We ran SevenNet-0 (machine-learned potential) on MgZnO2 in P3m1 (P3m1 order with 17% unlike pairs) and found that its cell volume per atom is 12.3 Å3/atom.
We ran PET-OMat-S (machine-learned potential) on AuCoSn2 in Imm2 and found that its cell volume per atom is 20.1 Å3/atom.
When Li2CuBi in Fm-3m is calculated with PBEsol, the cell volume per atom is 16.4 Å3/atom.
When PbO (P4/nmm) is measured, the volume is 19.63 Å³/atom (78 K, diffraction). When α-PbO in P4/nmm is calculated with rev-vdW-DF2, the cell volume per atom is 20.5 Å3/atom.